| crystal | symmetry | system | method | remark | result | expt. |
|---|---|---|---|---|---|---|
| tetragonal V2NiO6 | P42/mnm | - | r2SCAN+U | - | formation energy -2.01 eV/atom | - |
| AgHg2GaS4 | I-42m | - | DFT-r2SCAN | - | net magnetic moment 0.00 μB/atom | - |
| tetragonal Ga2CuAsTe2 | I-4m2 | - | Boltzmann equation in r2SCAN+rVV10 | - | share of the lattice thermal conductivity that is tunnelling between modes at 300 K by the Boltzmann equation in r2SCAN 0.39 %; ratio of the best direction's lattice thermal conductivity to the worst's at 300 K by the Boltzmann equation in r2SCAN 1.62; lattice thermal conductivity in its worst direction at 300 K by the Boltzmann equation in r2SCAN 9.85 W/(m K); mean width of the phonons, as a share of their frequency, at 300 K by the Boltzmann equation in r2SCAN 0.73 %; mean lattice thermal conductivity at 300 K by the Boltzmann equation in r2SCAN 13.92 W/(m K); mean lattice thermal conductivity in r2SCAN with dispersion forces at 300 K in grains of 20 nm 3.14 W/(m K) | - |
| orthorhombic InPrRa2Te5 | Cmc21 | - | r2SCAN+rVV10, without spin-orbit coupling | - | mean electron effective mass 0.25 m_e | - |
| triclinic SrCaCrP2O8 | P-1 | - | r2SCAN+U | - | volume 12.7 Å³/atom | - |
| GaNb2C MAX phase | P63/mmc | - | DFT-r2SCAN | - | volume 14.5 Å³/atom | - |
| rock-salt BaO | Fm-3m | - | PBE0, of the electrons alone, at long wavelengths | - | birefringence 0.000; refractive index 1.912 | refractive index = 1.98 (rock-salt, at 589 nm) |
| tetragonal Al2Co3Fe | P4/mmm | - | DFT-r2SCAN | - | net magnetic moment 0.87 μB/atom | - |
| Sc2Fe3Ir | R-3m | - | Meep, on r2SCAN | - | wire-grid extinction ratio at 365 nm 30.8 dB; wire-grid transmittance at 365 nm 66 % | - |
| tetragonal BeLiAs | P4/nmm | - | evGW0 | - | calculated band gap 2.12 eV | - |
| cubic Ga3In2Y3O12 | Ia-3d | - | r2SCANh | - | volume 12.4 Å³/atom | - |
| hexagonal CuY3SiS7 | P63 | - | the Bethe-Salpeter equation for an X-ray absorption spectrum (on r2SCAN's bands) | at one of S's 3 sites | cross-section at the first peak of the S K edge by the Bethe-Salpeter equation 0.22 Mb | - |
| GaTi3C2 MAX phase | - | - | DFT-r2SCAN | - | phonon-limited resistivity at 300 K along the best direction 13.96 μΩ cm | - |
| scheelite-type VScO4 | - | element: O | harmonic phonons in HSE06 (as a correction to r2SCAN's) | - | root-mean-square displacement of O along one axis at 0 K by HSE06 0.0562 Å; root-mean-square displacement of O along one axis at 298 K by HSE06 0.083 Å | - |
| monoclinic Mo3GdBaKO12 | C2 | - | r2SCAN+U, with HSE06's ε∞ | - | highest vibration at Γ, with the longitudinal shift 951 cm⁻¹ | - |
| Nb13Pd3 | R-3m | - | DFT-r2SCAN | - | net magnetic moment 0.00 μB/atom | - |
| orthorhombic CdHgTeSe | I212121 | - | r2SCAN+rVV10 | - | shear modulus 13 GPa; Young's modulus 37 GPa | - |
| trigonal Ag6CaGe2 | P-3m1 | - | r2SCAN+rVV10 | - | density 8.17 g/cm³; energy above competing phases 86 meV/atom; cohesive energy 3.37 eV/atom; states at Fermi level 0.26 per eV per atom | - |
| rhombohedral Zn3Rh4Ce | R-3m | - | DFT-r2SCAN | - | formation energy -0.57 eV/atom | - |
| trigonal Mo2FeKO8 | P-3m1 | - | r2SCAN+U | - | net magnetic moment 0.00 μB/atom | - |
| hexagonal GaNi2 (21-31) | P63/mmc | no spin | DFT-r2SCAN | - | work function 4.72 eV | - |
| cubic GaTm3N (310) | Pm-3m | - | DFT-r2SCAN | - | work function 3.37 eV | - |
| orthorhombic FeSr3Si2O8 | Pmc21 | - | r2SCAN+U | - | net magnetic moment 0.00 μB/atom | - |
| cubic Ga6In2Co | Fm-3m | - | DFT-r2SCAN | - | density 7.02 g/cm³; energy above competing phases 153 meV/atom; cohesive energy 2.87 eV/atom; states at Fermi level 0.28 per eV per atom | - |
| corundum-type In2O3 | R-3c | - | r2SCAN+U | - | volume 12.8 Å³/atom | volume = 12.61 Å³/atom (diffraction) |
| orthorhombic Al4GaSb5 | Imm2 | - | DFT-HSE06 | - | highest vibration at Γ, without the longitudinal shift, in HSE06 327 cm⁻¹; scattering efficiency of the strongest Raman line between 150 and 450 cm⁻¹ in HSE06 550.1 10⁻⁹ per cm and steradian; scattering efficiency of all the Raman lines between 150 and 450 cm⁻¹, longitudinal ones aside, in HSE06 2910.2 10⁻⁹ per cm and steradian; share of the strongest Raman line between 150 and 450 cm⁻¹ in the spectrum's area, in HSE06 17 %; strongest Raman line between 150 and 450 cm⁻¹ in HSE06 319 cm⁻¹ | - |
| MgCdZn2Se4 | I-4 | - | r2SCAN+rVV10 | - | density 4.90 g/cm³; energy above competing phases 15 meV/atom; cohesive energy 3.11 eV/atom | - |
| tetragonal Al2CoMn (100) | I4/mmm | - | DFT-r2SCAN | - | surface energy 1.94 J/m2 | - |
| cubic AlGa3P4 | P-43m | - | DFT-r2SCAN | - | volume 20.4 Å³/atom | - |
| cubic Ba8O7 (311) | Fm-3m | - | r2SCAN+rVV10 | - | surface energy 0.56 J/m2 | - |
| orthorhombic Rb2SbF5 | Cmcm | gap: HSE06, wavelength: 589, thickness: 500 | r2SCAN with independent particles and HSE06's gap, where absorption reaches 1 per μm | by direct transitions alone, 0.07 eV above the indirect gap | photon energy at which absorption reaches 1 per μm 6.11 eV | - |
| monoclinic CoI2O6 | P21 | - | r2SCAN+U | the magnetic order is undecided | largest atomic moment 2.62 μB; magnetisation 0.26 T; lead of parallel spins over the best other order 0.0 meV per magnetic atom | - |